At the GGA-PBEsol level, TiPbSr₂O₆ (space group P4/mmm) shows a lowest optical-branch frequency at the BZ center (negative for an imaginary mode) of -229.6 1/cm.

At the GGA-PBE level, an ultrathin sheet of Sn₃HfSe₆S₂ (biaxial in-plane strain ε = -0.75%) (remark: doubtful: the gap is so narrow that the bands may be inverted) shows a hole conductivity effective mass (directional harmonic mean) of 0.410 m_0.

At the vdW-DF-cx level, GaInSc₂O₆ (space group Cm) (Cm atomic arrangement with 57% mixed pairs) (remark: doubtful: it includes the strain energy of another functional's geometry) shows a configurational energy relative to the ordered Cm structure containing 29% unlike pairs of -4.965 meV atom⁻¹.

At the GGA-PBE level, GaInN₂ (space group R3m) shows a lowest optical-branch frequency at the BZ center (negative for an imaginary mode) of 103.0 1/cm.

According to GGA-PBE, CrPrC₄ (space group Cmmm) has a formation energy per atom of 0.33 eV per atom.

At the GGA-PBE level, GeSi₃O₈ (space group Cmmm) (-0.8% (001) biaxial strain) shows a CBM effective mass of 0.43 m_0.

According to GGA-PBEsol, Ti₂SrGeO₆ (space group P4/mmm) has a volume of 11.5 Å3/atom.

According to MACE-MPA-0 (machine-learned potential), La2GaAlS6 (space group P4/mmm) has a lowest optical-branch frequency at the BZ center (negative for an imaginary mode) of -107.2 1/cm.

According to LDA (VWN), terbium dihydride (TbH₂) (space group Fm3̄m) (-2.25% (111) biaxial strain) (remark: not the ground state; doubtful: the cells may differ in a second way, such as a distortion that only some of them made, so their differences needn't come from the stated change) has an electronic density of states near the Fermi level (within about 0.2 eV) of 3.720 states/eV per atom.

At the MACE-MPA-0 (machine-learned potential) level, AlTa₈HfC₆ (space group P6̄m2) shows a lowest optical-branch frequency at the BZ center (negative for an imaginary mode) of 27.83 1/cm.

According to PET-OMat-S (machine-learned potential), ZrNb2TiSi4 (space group Pmm2) (at 2.5 GPa) (remark: doubtful: the cell's symmetry or starting geometry may have kept it from a lower structure) has a volume of 16.0 Å3/atom.

According to PBE+D3(BJ), Cd2AsCl (space group P3m1) has a K0 of 31 GPa.

When InSb (Immm) is measured, a = 3.18 Å (synchrotron X-ray diffraction, on the paper's own axes). When unstrained InSb (F-43m) is measured, the density is 5.77 g/cm³ (300 K). At the GGA-PBEsol level, indium antimonide (InSb) (space group Immm) (-1.5% (100) biaxial strain) shows a cell length a of 3.211 Å, a unit cell dimension b of 5.481 Å, a c-axis length of 5.900 Å, a mass per unit volume of 7.567 g/cc, an average nearest-neighbour interatomic distance of 2.950 Å and a shortest Sb nearest-neighbour distance of 2.950 Å.

At the LDA level, TiHf₄N₅ (space group I4/mmm) shows an electronic density of states near the Fermi level (within about 0.2 eV) of 0.345 states/eV per atom.

At the GGA-PBEsol level, orthorhombic perovskite strontium hafnate (space group Pnma) shows a volume of 13.4 Å3/atom.

According to GGA-PBE, Ti₃Zr₂N₅ (space group C2/m) (+1.5% (001) biaxial strain) has a cell length a of 10.49 Å, a unit cell dimension b of 3.155 Å, a c-axis length of 7.601 Å, a mass per unit volume of 6.033 g/cc, an average nearest-neighbour interatomic distance of 2.148 Å and a shortest Ti nearest-neighbour distance of 2.126 Å.